{"compound": "GeO4Ti", "space_group": "F-43m, cubic", "method": "AM05", "average volume per atom [Å3/atom]": 23}
{"compound": "Cl3K5Se", "space_group": "P-62m, hexagonal", "method": "PET-OMAD-S (machine-learned potential)", "average volume per atom [Å3/atom]": 43}
{"compound": "GaInN2", "space_group": "R-3m, rhombohedral", "method": "GGA-PBE", "average volume per atom [Å3/atom]": 11}
{"compound": "β-cristobalite silicon(IV) oxide", "space_group": "I-42d, tetragonal", "system": "at 5 GPa", "method": "Vashishta (force field)", "average volume per atom [Å3/atom]": 12, "measured": "SiO2 (P3121) at ambient pressure: volume = 12.56 Å³/atom (diffraction)"}
{"compound": "ZnO", "space_group": "F-43m", "method": "rev-vdW-DF2", "average volume per atom [Å3/atom]": 12, "measured": "ZnO (P63mc): volume = 11.80 Å³/atom (diffraction)"}
{"compound": "SSe3SnZr", "space_group": "P3m1, trigonal", "method": "LDA", "average volume per atom [Å3/atom]": 24}
{"compound": "willemite-II Si3N4", "space_group": "I-43d", "method": "non-SCC DFTB (tight binding)", "average volume per atom [Å3/atom]": 10, "measured": "Si3N4 (P63/m): volume = 10.39 Å³/atom (200 K, diffraction)"}
{"compound": "Al3N4Y", "space_group": "Cmmm, orthorhombic", "method": "MACE-MPA-0+D3(BJ) (machine-learned potential)", "average volume per atom [Å3/atom]": 10}